{"formula": "strontium vanadium oxide (Sr₄V₃O₁₀)", "sg": "I4/mmm", "xc": "GGA-PBE", "average DOS within approximately ±0.4 eV of the Fermi level [states/eV per atom]": 0.328, "spin polarisation of the electronic states near the Fermi level [%]": 23.82, "largest atomic spin magnetic moment [Bohr magnetons]": 0.434}
{"formula": "VSe₂ (vanadium diselenide)", "case": "atomically thin sheet, +2.4% biaxial strain in its plane", "xc": "GGA-PBE", "remark": "not the ground state", "calculated bandgap energy [eV]": 0.0}
{"formula": "4H-zinc selenide", "sg": "P6₃mc", "case": "+3.6% biaxial strain in the (0001) plane", "xc": "SevenNet-0 (machine-learned potential)", "strain energy per atom [meV per atom]": 19.73, "half-trace of the in-plane stress tensor (compression negative) [GPa]": 3.530}
{"formula": "Zn₃SeTe₂", "sg": "P3m1", "xc": "PET-OMAD-S+D3(BJ) (machine-learned potential)", "c44 [GPa]": 20.43}
{"formula": "Co (cobalt)", "sg": "Fm3̄m", "xc": "GGA-PBEsol", "net spin moment [μB per atom]": 1.6, "lab value": "saturation moment per atom = 1.7 μB (fcc, approximate value)"}
{"formula": "InN (indium nitride)", "sg": "P6̄m2", "xc": "GGA-PBE", "average DOS within approximately ±0.2 eV of the Fermi level [states/eV per atom]": 0.202, "Fermi-surface average of vF [10⁵ m/s]": 4.042, "total energy per atom referenced to the wurtzite (B4) structure [meV per atom]": 574.8}
{"formula": "NiSe", "sg": "P4/nmm", "xc": "optB88-vdW", "remark": "doubtful: it includes the strain energy of another functional's geometry", "formation energy [eV per atom]": -0.1, "lab value": "NiSe (phase not stated): formation enthalpy = -74.9 kJ/mol (298 K)"}
{"formula": "Ga3Al3N5P", "sg": "P3m1", "xc": "DFT-LDA", "remark": "doubtful: it includes the strain energy of another functional's geometry", "formation energy [eV per atom]": -1.0}
{"formula": "scandium copper indium oxide (ScCu₃In₂O₆)", "sg": "C2/m", "xc": "GGA-PBE", "mean atomic volume [A^3/atom]": 14}
{"formula": "yttrium scandium aluminum nitride (YScAlN₃)", "sg": "Imm2", "xc": "revPBE", "hole effective mass (harmonic mean over directions) [m0]": 0.390}
{"formula": "hafnium cobalt nickel silicide (HfCo₂NiSi₄)", "sg": "Pm", "xc": "GGA-PBEsol", "average DOS within approximately ±0.2 eV of the Fermi level [states/eV per atom]": 0.540}
{"formula": "zirconium hafnium oxide (ZrHf₃O₈)", "sg": "P2/m", "xc": "GGA-PBE", "ρ_calc [g/cc]": 8.091, "mean NN distance [Å]": 2.106, "length of lattice vector a [Å]": 4.886, "lattice parameter b [Å]": 3.244, "lattice constant c [Å]": 9.772, "β (conventional cell) [deg]": 90.06}
{"formula": "InTe (indium monotelluride)", "case": "atomically thin sheet", "xc": "GGA-PBE", "remark": "without LO-TO splitting", "ω_max(Γ) [cm⁻¹]": 190}
{"formula": "cadmium manganese telluride (CdMnTe₂)", "sg": "Cm", "case": "+0.75% uniaxial strain along [010]", "xc": "PET-OMat-S (machine-learned potential)", "mean atomic volume [A^3/atom]": 34}
{"formula": "tin lead silicide (SnPbSi)", "sg": "Pm", "xc": "GGA-PBE", "calculated bandgap energy [eV]": 0.0}
{"formula": "intermetallic NiFe", "sg": "Pm3̄m", "case": "at 7.5 GPa", "xc": "SCAN", "average DOS within approximately ±0.2 eV of the Fermi level [states/eV per atom]": 1.174, "spin polarisation of the electronic states near the Fermi level [%]": -75.30, "largest atomic spin magnetic moment [Bohr magnetons]": 3.010, "lab value": "NiFe (alloy, Fm-3m) at ambient pressure: ordered moment = 2.6 μB (for Fe, neutron diffuse scattering)"}